First-principles data

tetragonal CoHf4Si (I422)
functional: HSE06
mean density of states in a window of roughly ±0.2 eV centred on EF: 0.749 states/eV per atom

tetragonal Ir2SiZn (P4/mmm)
functional: r2SCAN-L
mean density of states in a window of roughly ±0.2 eV centred on EF: 0.349 states/eV per atom

IrRh2Pt (I-4m2)
functional: HSEsol
computed Eg: 0.00 eV

tetragonal HgTi8 (I4/mmm)
functional: PBEsol
E_f: -0.04 eV/atom

Cr3N (P6322), -1.5% biaxial strain in the (0001) plane
functional: PBEsol
remark: without LO-TO splitting
maximum zone-center phonon frequency (no LO-TO splitting): 731 1/cm

tetragonal Ca3Li2Sr (P4mm)
functional: OFR2
mean atomic volume: 36.4 Å³ per atom

trigonal HfNb2S6 (P-31m)
functional: LDA
mean density of states in a window of roughly ±0.2 eV centred on EF: 0.544 states/eV per atom

rhombohedral HfMgO3 (R3c)
functional: N12
computed Eg: 5.48 eV

tetragonal AgAl2CuSe4 (I-42m)
functional: HISS
remark: without LO-TO splitting
maximum zone-center phonon frequency (no LO-TO splitting): 403 1/cm

rhombohedral Cd3SSe3Sn (R3m), at 0.5 gigapascals
functional: r2SCAN
mean density of states in a window of roughly ±0.2 eV centred on EF: 0.100 states/eV per atom

triclinic GaLuSSe2TeZn (P1)
functional: TASK
directional harmonic mean hole mass ⟨1/mh*⟩⁻¹: 0.545 m₀

cubic Co2Si (Fm-3m)
functional: OFR2
mean atomic volume: 11.8 Å³ per atom
measured: Co2Si (Pnma): volume 10.89 Å³/atom (diffraction)

tetragonal AgIr2 (I4/mmm)
functional: PBEsol
resistivity–mean free path product in the basal plane: 8.310 10⁻¹⁶ Ω m²
ρ × λ parallel to the c axis: 12.42 10⁻¹⁶ Ω m²

Zr3Ge (Pm-3m)
functional: PBEsol
E_f: -0.43 eV/atom

LiO8 (C2), -1.6% biaxial strain in the (001) plane
functional: PBEsol
mean atomic volume: 10.0 Å³ per atom

tetragonal CCr2LaSi2 (P4/mmm), uniaxial strain ε = -1% along [001]
functional: SevenNet-0 (machine-learned potential)
lowest q = 0 optical phonon frequency ν_opt (minus sign if imaginary): 98.78 1/cm

monoclinic HfNb4 (C2/m)
functional: rev-vdW-DF2
computed Eg: 0.00 eV

TaPbSe2 (P-6m2)
functional: PBEsol
mean density of states in a window of roughly ±0.4 eV centred on EF: 0.410 states/eV per atom
frequency of the highest optical mode at Γ in the computed cell: 278.7 1/cm

tetragonal Ge2IrNi2Pd (P4mm)
functional: PBEsol
mean density of states in a window of roughly ±0.2 eV centred on EF: 0.416 states/eV per atom
polycrystalline shear modulus in the Voigt-Reuss-Hill approximation: 57.42 GPa
aggregate Young's modulus Y (VRH): 158.2 GPa
elastic stiffness constant C11: 252.6 GPa
elastic stiffness constant C12: 201.6 GPa
elastic stiffness constant C13: 172.2 GPa

monoclinic Mg6SSe5 (C2/m)
functional: HSE06
computed Eg: 2.79 eV

orthorhombic BNi (Cmcm), [100]–[010] shear strain: +6.75%
functional: LDA
mean density of states in a window of roughly ±0.2 eV centred on EF: 0.285 states/eV per atom
average Fermi velocity: 4.656 10⁵ m/s
E_strain: 15.96 meV atom⁻¹
tangential stress: 9.893 GPa

Fe3GaAl2 (P4/mmm)
functional: HSE06
remark: doubtful: it relaxed to a cell whose proportions differ from the given one's by over 8%
mean density of states in a window of roughly ±0.2 eV centred on EF: 0.257 states/eV per atom
spin polarization near the Fermi level: -27.48 %
elastic stiffness constant C11: 93.99 GPa
elastic stiffness constant C12: 120.4 GPa
elastic stiffness constant C13: 77.05 GPa
elastic stiffness constant C33: 261.0 GPa

tetragonal BaPtTe (I41md)
functional: HSE06
mean atomic volume: 29.0 Å³ per atom

rhombohedral Au2PdSn (R3m), constrained to the Au2CuSn lattice
functional: r2SCAN
mean density of states in a window of roughly ±0.2 eV centred on EF: 0.370 states/eV per atom
average Fermi velocity: 8.901 10⁵ m/s
orientationally averaged unscreened plasma frequency: 7.011 eV
basal-plane Drude plasma energy ħω_p: 6.886 eV
ħω_p,c: 7.254 eV
orientation-averaged ρλ product: 10.03 10⁻¹⁶ Ω m²